{"formula": "alpha-O8P2Sr3", "xc": "DFT-LDA", "volume [Å^3/atom]": 12.1, "lab value": "volume = 12.76 Å³/atom (diffraction)"}
{"formula": "layered LiCoO2", "sg": "R-3m", "case": "+4.5% uniaxial strain along [0001]", "xc": "GGA-PBEsol", "strain-induced change in total energy [meV atom⁻¹]": 9.128, "stress along the uniaxial loading direction (positive for tension) [GPa]": 8.675}